DFT results

evGW0@r2SCAN run on BaK2GeSSe3 in P1, #1 finished: calculated direct band gap = 4.003 eV
evGW@r2SCAN run on Mo2VReTe8 in Imm2, #44 finished: calculated direct band gap = 1.198 eV
HSE06 run on scheelite LuVO4, +1% uniaxial strain along [110] finished: calculated direct band gap = 4.088 eV, optical transition energy (median) = 8.348 eV [experiment: unstrained LuVO4 (I41/amd): band gap = 3.79 eV (normal-incidence reflectance maximum)]
r2SCAN+rVV10 run on ordered K1.75Na0.25O in Imm2, #44 finished: calculated direct band gap = 0.975 eV
HSE06 run on Sc2In2P3F3 in C2, -1.5% uniaxial strain along [010] finished: calculated direct band gap = 1.348 eV, energy difference ΔE with respect to the unstrained lattice = 0.627 meV atom⁻¹, σ (uniaxial, tension positive) = -0.609 GPa
PBEsol run on Ba2ScTaO6 in P4/mmm, #123 finished: calculated direct band gap = 1.141 eV [experiment: Ba2ScTaO6 (Fm-3m): band gap = 4.66 eV (powder, diffuse reflectance)]
HSE06 run on Sc2SeTe2 in R3m, #160, -1.2% biaxial strain in the (0001) plane finished: calculated direct band gap = 1.798 eV
AM05 run on GaAlN2 in Cm, +0.75% biaxial strain in the (100) plane finished: calculated direct band gap = 2.869 eV
AM05 run on Al8C2S7O in Cm, #8 finished: calculated direct band gap = 2.118 eV
r2SCAN run on SrTa2O6 in P-31m, -1.2% biaxial strain in the (10-10) plane finished: calculated direct band gap = 4.894 eV [experiment: unstrained SrTa2O6 (orthorhombic, Pnma): band gap = 4.4 eV]
r2SCAN+rVV10 run on C4H5N3O2 in P1, #1, +3% uniaxial strain along [100] finished: calculated direct band gap = 2.305 eV
HLE17 run on BAlAs2 in P3m1, #156 finished: calculated direct band gap = 0.372 eV
DSH run on BaZrHf2O7 in C2, #5, on the lattice of BaZrTi2O7 finished: calculated direct band gap = 6.973 eV
PBE0 run on In6S7 in P21/m finished: calculated direct band gap = 1.444 eV [experiment: band gap = 0.75 eV (intrinsic dark conductivity)]
DD-PBE0 run on Sr2MgS3 in P-3m1 finished: calculated direct band gap = 4.354 eV
WC run on Y2ZnSnO6 in C2/m, #12, at 2.5 GPa finished: calculated direct band gap = 2.718 eV
HSE06+D3 run on NbOI2 in C2/m, #12 finished: calculated direct band gap = 1.606 eV
HSE06+D3 run on C2H8Cl2N4S2Zn in P-1, #2 finished: calculated direct band gap = 5.154 eV
HSE06 run on Pb2ZnO2Cl2 in C2/m finished: calculated direct band gap = 3.651 eV
HSE06 run on Hf2ZrGeO8 in Cmmm finished: calculated direct band gap = 4.166 eV
HSE06+D3 run on ordered Ga0.875Al0.125Se0.625S0.375 in P3m1, #156, +2.25% shear strain between [1-100] and [11-20] finished: calculated direct band gap = 2.280 eV, energy difference ΔE with respect to the unstrained lattice = 1.564 meV atom⁻¹, σ_shear = 0.899 GPa
HSE06 run on InGa4AlN6 in Pmm2, #25 finished: calculated direct band gap = 2.591 eV, optical transition energy (median) = 9.039 eV
TASK run on hexagonal ZnS, +3.6% shear strain between [1-100] and [11-20] finished: calculated direct band gap = 3.742 eV [experiment: unstrained ZnS (2H, P63mc): band gap = 3.91 eV (2 K, gap at Gamma)]
DD-RSH-CAM+SOC run on C4O2Se4 in P21/c, at 3 GPa finished: calculated direct band gap = 4.058 eV
HSE06+D3 run on MoSe2 in P-6m2, #187, at 1 GPa finished: calculated direct band gap = 2.045 eV, optical transition energy (median) = 4.846 eV [experiment: MoSe2 (P63/mmc) at ambient pressure: smallest direct gap = 1.57 eV (300 K, A exciton transition energy, exciton binding not added)]
PBEsol+D3(BJ) run on C17H15NO4 in P1, at 6 GPa finished: calculated direct band gap = 2.152 eV
DD-r2SCANH run on CS2 in Cmce, #64, at 1 GPa finished: calculated direct band gap = 4.950 eV, optical transition energy (median) = 6.455 eV
r2SCAN run on Sn2GeSe6, sheet, +1% biaxial strain in its plane finished: calculated direct band gap = 0.726 eV
HISS run on C24H56BiI9N4 in P-1, #2, +3% uniaxial strain along [010], other dimensions held finished: calculated direct band gap = 3.170 eV, directional harmonic mean hole mass ⟨1/mh*⟩⁻¹ = 3.095 m₀ [experiment: unstrained C24H56BiI9N4 (P-1): optical gap = 1.58 eV (absorption onset)]
CAM-B3LYP run on Sn3PbO8 in Pm, #6, -1% biaxial strain in the (001) plane finished: calculated direct band gap = 4.976 eV, optical transition energy (median) = 12.79 eV
PBEsol0 run on C5H5Br5 in P2_1/c, #14, at 2 GPa finished: calculated direct band gap = 5.479 eV
evGW0@PBEsol run on Ge2H12B2N2 in P2_1/c, #14, at 4 GPa finished: calculated direct band gap = 5.571 eV